tetragonal B₂Ir₃Pt₃Ti₂ (space group P4mm) by PBE → density of states within about 0.2 eV of the Fermi level 0.497 states/eV per atom
trigonal In₃Zn₅ (space group P3m1) by PBEsol → volume 18.9 Å³/atom
Zn2SSe (space group P3m1), +1% biaxial strain in the (0001) plane by r2SCAN → mean electron effective mass 0.17 m_e
tetragonal AgPb₃ (space group I4/mmm), +0.75% (100) biaxial strain by PBE → calculated band gap 0.00 eV
orthorhombic As₂Ga₃P (space group Imm2), uniaxial strain ∥ [001]: -1.5% by PBE → lattice constant a 4.024 Å, lattice constant b 12.07 Å, lattice constant c 5.577 Å, density 4.783 g/cm³, mean distance to the nearest neighbour 2.417 Å, shortest distance from As to its first shell of neighbours 2.468 Å
HoBi (space group Fm-3m) by PBEsol → lattice constant a 6.280 Å, density 10.03 g/cm³, mean distance to the nearest neighbour 3.140 Å, shortest distance from Bi to its first shell of neighbours 3.140 Å, longest distance from Bi to its first shell of neighbours 3.140 Å; vs expt.: a = 6.21 Å (single crystal, 6 K, low-temperature single-crystal X-ray diffraction)
WS₂ (tungsten disulfide), 2D sheet, isotropic in-plane strain of -1% by PBEsol → electron affinity 3.54 eV
Mn2HgCd (space group Fm-3m), +2.4% uniaxial strain along [111] by RPBE → net magnetic moment 0.00 μB/atom
NiCdZn2 (space group P4/mmm) by PBE (remark: without LO-TO splitting) → highest zone-center phonon frequency 200 cm-1
trigonal HfO₉Sr₃Ti₂ (space group P3̄m1), -3% (0001) biaxial strain by PBEsol → strain normal to the (0001) plane 2.447 %
VNbTa2Si2 (space group Amm2), at 6 GPa by LDA → volume 14.6 Å³/atom
FePdCo2 (space group I4/mmm) by EAM (force field) → volume 12.3 Å³/atom
hexagonal SbSe₄V (space group P6̄m2), +3% biaxial strain in (112̄0), no Poisson relaxation by PBE+D3(BJ) → density of states within about 0.2 eV of the Fermi level 0.385 states/eV per atom, spin polarisation near the Fermi level -1.87 %, largest spin moment on one atom 1.030 μB, energy relative to the unstrained cell 9.728 meV/atom, mean in-plane stress, positive in tension 2.229 GPa
rhombohedral CdP₂Ru (space group R3m) by vdW-DF (remark: doubtful: the average over energy may be far from the value at the Fermi level itself, and can even change the other way) → density of states within about 0.2 eV of the Fermi level 0.884 states/eV per atom
rhombohedral ordered CdS₀.₅Te₀.₅ (space group R3̄m) by PBE → density of states within about 0.2 eV of the Fermi level 0.244 states/eV per atom, mean Fermi velocity 5.344 10⁵ m/s
tetragonal C₂NbTi (space group P4/mmm), +4.5% (001) biaxial strain by PBEsol → density of states within about 0.2 eV of the Fermi level 0.350 states/eV per atom, mean Fermi velocity 6.117 10⁵ m/s, energy relative to the unstrained cell 78.99 meV/atom, mean in-plane stress, positive in tension 24.23 GPa
rhombohedral F₂H₂InLi (space group R3m) by mBJ → hole mass (harmonic mean over directions) 1.259 m_e
L12 lanthanum tristannide (space group Pm3̄m) by PBE → shear modulus (Hill average) 27.44 GPa, Young's modulus (Hill average) 70.61 GPa, elastic constant C11 80.59 GPa, elastic constant C12 42.43 GPa, elastic constant C44 35.01 GPa, Poisson's ratio (Hill average) 0.287; vs expt.: Young's modulus = 64 GPa (nanoindentation), C11 = 70.5 GPa (295 K, inelastic neutron scattering), C12 = 42 GPa (295 K, inelastic neutron scattering), C44 = 33.5 GPa (295 K, inelastic neutron scattering)
rhombohedral NSiVZr (space group R3m) by LDA → lowest optical phonon at the zone centre (negative if imaginary) 178.5 cm⁻¹
cubic Al₃Co (space group Pm3̄m) by PBEsol → lowest optical phonon at the zone centre (negative if imaginary) 149.5 cm⁻¹
cubic Mn₄N (tetramanganese nitride) (space group Pm3̄m), +1.2% (111) biaxial strain by PBEsol → density of states at the Fermi level 1.076 states/eV per atom, spin polarisation near the Fermi level 61.83 %, largest spin moment on one atom 3.048 μB, energy relative to the unstrained cell 4.404 meV/atom, mean in-plane stress, positive in tension 5.543 GPa; vs expt.: unstrained Mn4N (Pm-3m): ordered moment = 0.9 μB (for Mn, face-centre Mn site, antiparallel to corner Mn)
TaSnC2 (space group P63mc), at 5 GPa by PBE → density of states within about 0.2 eV of the Fermi level 0.279 states/eV per atom
trigonal AsO₆PbSb (space group P312), -2.4% (0001) biaxial strain by LDA → energy relative to the unstrained cell 15.68 meV/atom, mean in-plane stress, positive in tension -7.739 GPa
orthorhombic Co₃Fe₄Ni (space group Cmmm) by PBE → longest distance from Ni to its first shell of neighbours 2.880 Å